PBEsol run on tetragonal Sr2RuSnO6 [P4/mcc] finished: density = 6.446 g/cm³, mean distance to the nearest neighbour = 2.110 Å, lattice constant a = 5.608 Å, lattice constant c = 8.043 Å
rev-vdW-DF2 run on trigonal HfSn2S3Se3 [P3m1] finished: density = 5.729 g/cm³, mean distance to the nearest neighbour = 2.641 Å, lattice constant a = 3.733 Å, lattice constant c = 17.99 Å, mean distance from the Hf site to its 6 nearest neighbours = 2.674 Å
r2SCAN+rVV10 run on monoclinic PtWSe2Te2 [Pm] finished: density = 8.987 g/cm³, mean distance to the nearest neighbour = 2.531 Å, lattice constant a = 6.262 Å, lattice constant b = 3.568 Å, lattice constant c = 6.580 Å, β of the conventional cell = 95.52 °
PBE run on orthorhombic HfZr3O8 [Immm] finished: density = 6.183 g/cm³, mean distance to the nearest neighbour = 2.106 Å, lattice constant a = 6.914 Å, lattice constant b = 6.922 Å, lattice constant c = 13.02 Å, mean distance from the Zr site to its 6 nearest neighbours = 2.117 Å
r²SCAN run on cubic Au6AsPO8 [P23] finished: density = 10.22 g/cm³, mean distance to the nearest neighbour = 1.905 Å, lattice constant a = 6.127 Å, mean distance from the Au site to its 4 nearest neighbours = 2.394 Å
PBE run on tetragonal LaYSc2O6 [P4/mmm] finished: density = 5.182 g/cm³, mean distance to the nearest neighbour = 2.189 Å, lattice constant a = 5.725 Å, lattice constant c = 4.046 Å, mean distance from the Sc site to its 6 nearest neighbours = 2.024 Å
PBEsol run on hexagonal AuCl [P6_3mc] finished: density = 8.842 g/cm³, lattice constant a = 3.504 Å, lattice constant c = 8.211 Å, mean distance from the Au site to its 4 nearest neighbours = 2.600 Å [expt.: AuCl (I41/amd): density = 7.57 g/cm³]
PBE run on 6H-ZnS, initially P63mc, polymorph 2 finished: density = 4.019 g/cm³, mean distance to the nearest neighbour = 2.355 Å, lattice constant a = 3.845 Å, lattice constant c = 18.86 Å, shortest distance from Zn to another atom = 2.355 Å [expt.: density = 4.099 g/cm³ (6H), a = 3.821, c = 18.73 Å (6H)]
PBE run on L10 PtZn [P4/mmm] finished: density = 14.79 g/cm³, mean distance to the nearest neighbour = 2.694 Å, lattice constant a = 2.877 Å, lattice constant c = 3.533 Å, mean distance from the Pt site to its 12 nearest neighbours = 2.755 Å [expt.: a = 2.864, c = 3.51 Å (diffraction)]
PBEsol run on monoclinic SnPb3Se2Te2 [C2/m] finished: density = 7.916 g/cm³, mean distance to the nearest neighbour = 3.063 Å, lattice constant a = 14.64 Å, lattice constant b = 4.407 Å, lattice constant c = 7.613 Å, β of the conventional cell = 99.82 °
PBEsol run on C15 HfZn2 finished: density = 10.85 g/cm³, mean distance to the nearest neighbour = 2.705 Å, lattice constant a = 7.234 Å, mean distance from the Zn site to its 6 nearest neighbours = 2.558 Å [expt.: a = 7.32 Å (experimental value quoted from Drašner and Blažina)]
PBEsol run on cubic Ti4C3N [Pm-3m], ε_biax = +1.6% in the (001) plane finished: density = 5.022 g/cm³, mean distance to the nearest neighbour = 2.121 Å, shortest distance from N to its first shell of neighbours = 2.121 Å, longest distance from N to its first shell of neighbours = 2.170 Å, strain normal to the (001) plane = -0.677 %
LDA run on monoclinic V2PtNiSi4 [Pm] finished: density = 7.147 g/cm³, mean distance to the nearest neighbour = 2.335 Å, lattice constant a = 5.614 Å, lattice constant b = 3.317 Å, lattice constant c = 5.839 Å, β of the conventional cell = 90.36 °
PBE run on tetragonal TiWO5 [I4mm] finished: density = 4.169 g/cm³, mean distance to the nearest neighbour = 1.860 Å, lattice constant a = 5.172 Å, lattice constant c = 9.283 Å, mean distance from the Ti site to its 5 nearest neighbours = 1.897 Å
PBE run on orthorhombic HfTaZr2Si4 [Pmmm] finished: density = 7.779 g/cm³, mean distance to the nearest neighbour = 2.686 Å, lattice constant a = 3.831 Å, lattice constant b = 4.801 Å, lattice constant c = 7.593 Å, mean distance from the Zr site to its 12 nearest neighbours = 2.943 Å
PBE run on delafossite YCuO2 [R-3m] finished: density = 4.896 g/cm³, mean distance to the nearest neighbour = 1.949 Å, lattice constant a = 3.552 Å, lattice constant c = 17.17 Å, mean distance from the Y site to its 6 nearest neighbours = 2.294 Å [expt.: a = 3.533, c = 17.136 Å (delafossite)]
LDA run on tetragonal Al2PAs [P-4m2] finished: density = 3.139 g/cm³, mean distance to the nearest neighbour = 2.382 Å, lattice constant a = 3.911 Å, lattice constant c = 5.528 Å, shortest distance from Al to another atom = 2.369 Å
PBEsol run on CSi3 [R3m] finished: density = 2.793 g/cm³, mean distance to the nearest neighbour = 2.015 Å, lattice constant a = 3.330 Å, lattice constant c = 17.88 Å, mean distance from the C site to its 4 nearest neighbours = 1.976 Å
PBEsol run on rhombohedral ScAlO3 [R32] finished: density = 3.965 g/cm³, mean distance to the nearest neighbour = 1.956 Å, lattice constant a = 5.064 Å, lattice constant c = 13.57 Å, shortest distance from Al to another atom = 1.911 Å [expt.: ScAlO3 (perovskite, Pnma): density = 4.28 g/cm³]
r²SCAN run on LiCu2 [P6/mmm] finished: density = 6.014 g/cm³, mean distance to the nearest neighbour = 2.424 Å, lattice constant a = 4.185 Å, lattice constant c = 2.440 Å, mean distance from the Li site to its 12 nearest neighbours = 2.662 Å
r²SCAN run on hexagonal close-packed Ta finished: density = 16.20 g/cm³, mean distance to the nearest neighbour = 2.891 Å, lattice constant a = 2.891 Å, lattice constant c = 5.123 Å, mean distance from the Ta site to its 12 nearest neighbours = 2.974 Å [expt.: Ta (cubic, Im-3m): density = 16.6 g/cm³]
PBEsol run on trigonal HfSiC2 [P3m1] finished: density = 7.389 g/cm³, mean distance to the nearest neighbour = 1.980 Å, lattice constant a = 3.291 Å, lattice constant c = 11.05 Å, mean distance from the Hf site to its 4 nearest neighbours = 2.113 Å
PBEsol run on trigonal CuGaO2 [P3m1] finished: density = 5.792 g/cm³, mean distance to the nearest neighbour = 1.898 Å, lattice constant a = 3.179 Å, lattice constant c = 5.415 Å, mean distance from the Ga site to its 4 nearest neighbours = 1.919 Å [expt.: CuGaO2 (R-3m): density = 6.034 g/cm³ (X-ray)]
PBE run on β-Si3N4 [P6_3/m], initial space group P63/m finished: density = 3.134 g/cm³, mean distance to the nearest neighbour = 1.744 Å, lattice constant a = 7.661 Å, lattice constant c = 2.925 Å, shortest distance from Si to another atom = 1.742 Å [expt.: density = 3.2 g/cm³ (β, whisker), a = 7.595, c = 2.902 Å (β, X-ray diffraction)]
PBEsol run on cubic PdSe [Fm-3m] finished: density = 8.738 g/cm³, mean distance to the nearest neighbour = 2.602 Å, lattice constant a = 5.204 Å, shortest distance from Pd to another atom = 2.602 Å [expt.: PdSe (P42/m): density = 7.8 g/cm³]
PBE+D3(BJ) run on hexagonal SbVBi2I2 [P-6m2] finished: density = 8.200 g/cm³, mean distance to the nearest neighbour = 3.034 Å, lattice constant a = 3.707 Å, lattice constant c = 14.37 Å, mean distance from the V site to its 6 nearest neighbours = 2.867 Å
PBE run on monoclinic MgCoO2 [Cm] finished: density = 3.976 g/cm³, mean distance to the nearest neighbour = 1.979 Å, lattice constant a = 11.82 Å, lattice constant b = 3.282 Å, lattice constant c = 7.659 Å, β of the conventional cell = 103.7 °
PBEsol run on hexagonal Zr3Si3N8 [P-6] finished: density = 4.122 g/cm³, mean distance to the nearest neighbour = 1.833 Å, lattice constant a = 8.336 Å, lattice constant c = 3.146 Å, mean distance from the Zr site to its 4 nearest neighbours = 2.036 Å
PBE+D3(BJ) run on hcp Al [P63/mmc] finished: density = 2.822 g/cm³, mean distance to the nearest neighbour = 2.794 Å, lattice constant a = 2.794 Å, lattice constant c = 4.698 Å, mean distance from the Al site to its 12 nearest neighbours = 2.822 Å [expt.: Al (Fm-3m): density = 2.7 g/cm³ (cast)]
LDA run on orthorhombic TiMo [Cmmm] finished: density = 7.968 g/cm³, mean distance to the nearest neighbour = 2.606 Å, lattice constant a = 3.103 Å, lattice constant b = 4.612 Å, lattice constant c = 4.188 Å, shortest distance from Mo to another atom = 2.606 Å
PBE run on tetragonal Zn4Bi2S [P4/mmm] finished: density = 6.587 g/cm³, mean distance to the nearest neighbour = 2.795 Å, lattice constant a = 5.671 Å, lattice constant c = 5.577 Å, mean distance from the Bi site to its 6 nearest neighbours = 2.820 Å
rev-vdW-DF2 run on hexagonal HgSnNP [P-6m2] finished: density = 7.141 g/cm³, mean distance to the nearest neighbour = 2.504 Å, lattice constant a = 4.337 Å, lattice constant c = 5.200 Å, mean distance from the Sn site to its 3 nearest neighbours = 2.504 Å